DFT results

- BaSr4Au2O8 [I4/mmm]: an optimally tuned hybrid (PBE-based, with a spin-orbit correction) calculated E_g,dir − E_g,fund (OT hybrid functional) 0.00 eV
- Zr₂BN [Cmcm], interstitial palladium atom: r²SCAN (remark: with one B atom pushed out of its site) volume occupied by a single inserted Pd atom 22.7 Å³
- Lu₂₄Cu₂₃TiO₇₂ [P-1]: r²SCAN+U theoretical density 8.74 g cm⁻³, energy above the lowest-energy combination of other phases 75 meV atom⁻¹
- Tl₂SiS₃(010) surface [P-1]: r²SCAN+rVV10 E_vac − E_VBM 5.20 eV
- Mn₅B₃ [I4/mcm], double counting: fixed, kelvin: 300: r²SCAN+DMFT at 300 K with a fixed double counting magnetic-ion PDOS normalized to the total DOS at the poorer DMFT gap edge (0 when the gap is absent or determined by a wide band) 0.00 %
- CaRu₂O₆ [P-31m]: r²SCAN bulk modulus 111 GPa
- Sc2Ir3Si4 [Cmce]: GGA-PBEsol theoretical density 9.59 g cm⁻³, energy above the lowest-energy combination of other phases 22 meV atom⁻¹, density of states at the Fermi level 0.43 per eV per atom
- GdAsTe [Pnma]: r²SCAN magnetic moment per atom 0.00 Bohr magnetons per atom
- TiPdGe(210) surface [Pnma]: r²SCAN E_ad of H using r²SCAN -0.55 eV
- Cs16Ag8LuSc7Br48 [Fm-3m]: HSEsol cell volume per atom 32.5 A^3/atom
- NaMgAs [P4/nmm]: derived from HSE06, and from the study of doping limits (r²SCAN+rVV10, against HSE06's band edges) doping-limit window width 2.27 eV
- LuAg₂Cd(211) surface [Fm-3m]: r²SCAN surface energy γ 1.20 J/m²
- NiAs-type IrSb(21-30) surface: GGA-PBEsol work function 4.86 eV
- Ni20Sn3B6 [Fm-3m]: r²SCAN cell volume per atom 10.2 A^3/atom; vs measured: volume = 10.26 Å³/atom (diffraction)
- G-phase Ti₆Ni₁₆Ge₇: r²SCAN shear elastic modulus 92 GPa, modulus of elasticity 238 GPa
- GaAl₂P₃(010) surface [Cc]: r²SCAN+rVV10 surface energy γ 1.10 J/m²
- CaNiIn₄ [Cmcm], spin-restricted: r²SCAN+rVV10 cell volume per atom 22.0 A^3/atom; vs measured: CaNiIn4 (Cmcm): volume = 22.13 Å³/atom (diffraction)
- Zr₈C₂O(110) surface [C2/m]: r²SCAN+rVV10 work function 3.42 eV
- BaAuO₂ [C2/m]: r²SCAN cell volume per atom 18.1 A^3/atom
- alpha-Ge(111) surface: r²SCAN+rVV10 surface energy γ 1.49 J/m²; vs measured: surface energy = 1.06 J/m² ((111) face, specific surface energy of cleavage plane, near liquid nitrogen temperature)
- Ta₃Ni₂ [I4/mmm]: RPA on RPBE's orbitals, for r²SCAN's lowest face RPA surface energy 2.68 J/m²
- PaMnSi₂ [Pnma]: r²SCAN theoretical density 8.40 g cm⁻³, energy above the lowest-energy combination of other phases -7 meV atom⁻¹, cohesive energy 5.25 eV per atom, density of states at the Fermi level 0.76 per eV per atom
- Ru3Pt [Pm-3m]: r²SCAN theoretical density 14.87 g cm⁻³, energy above the lowest-energy combination of other phases 82 meV atom⁻¹, cohesive energy 6.08 eV per atom, density of states at the Fermi level 1.09 per eV per atom
- Mg₃Ta₂O₈ [C2/c]: HSE ΔH_f -2.90 eV per atom